DFT (PBEsol) predicts that cubic Ga₂₇BiAs₂₆ in F4̄3m, cubic has a cell volume per atom of 22.9 Å³/atom.

DFT (r2SCAN) predicts that cubic YCu₃₁ in Pm3̄m, cubic (no spin) has a cell volume per atom of 11.9 Å³/atom.

r²SCAN+rVV10 predicts that trigonal YGeI in P3̄m1, trigonal has a cell volume per atom of 29.4 Å³/atom.

r²SCAN+rVV10 predicts that orthorhombic BeB₂ in Cmcm, orthorhombic has a cell volume per atom of 7.7 Å³/atom.

DFT (r2SCAN) gives cubic Mg₂₆CoO₂₇ in Fm3̄m, cubic a cell volume per atom of 9.2 Å³/atom.

r²SCAN+rVV10 gives Sc3AlO in Pm-3m a cell volume per atom of 16.6 Å³/atom.

hybrid DFT (HSE06) gives monoclinic Na₇Lu₈AuS₁₆ in Cm, monoclinic (no spin) a cell volume per atom of 22.1 Å³/atom.

r²SCAN+rVV10 gives D022 TiAl₃ a cell volume per atom of 15.6 Å³/atom.

r²SCAN+rVV10 predicts that orthorhombic Mo₂OsB₂ in Pnnm, orthorhombic has a cell volume per atom of 11.0 Å³/atom.

r²SCANh predicts that trigonal BiGa₁₅N₁₆ in P3m1, trigonal has a cell volume per atom of 11.8 Å³/atom.

r²SCANh predicts that wurtzite GaN in P6₃mc, hexagonal has a cell volume per atom of 11.3 Å³/atom. When it is measured, the volume is 11.52 Å³/atom (diffraction).

r²SCAN+rVV10 gives cubic ZrAu₂Zn in Fm3̄m, cubic a cell volume per atom of 17.6 Å³/atom.